Calculated properties

[DFT (r2SCAN)] 2H delafossite CuCrO2, +−+− spin arrangement: largest local magnetic moment (spin contribution) = 2.749 μB, relative energy (ferromagnetic start = 0) = -0.595 meV per Cr atom; vs experiment: CuCrO2 (R-3m): ordered moment 2.8 μB (single crystal, for Cr, 5 K, neutron diffraction)
[rev-vdW-DF2] C6H3I3 (P212121, no. 19), under an applied pressure of 3 GPa: V/N = 15.8 Å³ per atom; vs experiment: C6H3I3 (P212121) at ambient pressure: volume 18.62 Å³/atom (161 K, diffraction)
[HSE12s] Ba3Sr3Pb2SbGe3 (C2, no. 5), under biaxial strain of +2% in the (010) plane: electronic density of states near the Fermi level (within about 0.4 eV) = 0.468 states/eV per atom
[PET-MAD-S 1.6 (machine-learned potential)] MgLaAgSn2 (I-4m2, no. 119): V/N = 25.4 Å³ per atom
[DFT (r2SCAN)] Ce4Pt3GeIn2 (Amm2, no. 38): formation energy = -1.00 eV/atom
[TASK] CsMg2Cd2As3 (Pmmm, no. 47): calculated direct band gap = 1.726 eV
[hybrid DFT (HSE06)] CuSnBiSb (Pm): calculated bandgap energy = 0.00 eV
[hybrid DFT (HSE06)] Hf2GaC (R3m, no. 160), under an applied pressure of 6 GPa (remark: doubtful: the average over energy may be far from the value at the Fermi level itself, and can even change the other way): electronic density of states near the Fermi level (within about 0.2 eV) = 0.188 states/eV per atom
[vdW-DF3-opt2] AuCu4 (I4/mmm): electronic density of states near the Fermi level (within about 0.2 eV) = 0.284 states/eV per atom
[DFT (r2SCAN)] alpha-CaF2, uniaxially strained by +0.5% along [111]: calculated bandgap energy = 8.02 eV; vs experiment: unstrained CaF2 (Fm-3m): band gap 12.0 eV (approximate value)
[vdW-DF-cx] BaPbHf2O6 (Pmm2, no. 25): calculated bandgap energy = 3.49 eV
[MACE-MPA-0 (machine-learned potential)] HfNb3Co8Al4 (Pm-3m, no. 221): G_Hill = 74.74 GPa, Hill Young's modulus EH = 199.9 GPa, elastic stiffness c11 = 255.7 GPa, elastic stiffness c12 = 179.1 GPa, elastic stiffness c44 = 116.6 GPa, polycrystalline Poisson's ratio ν (Hill average) = 0.337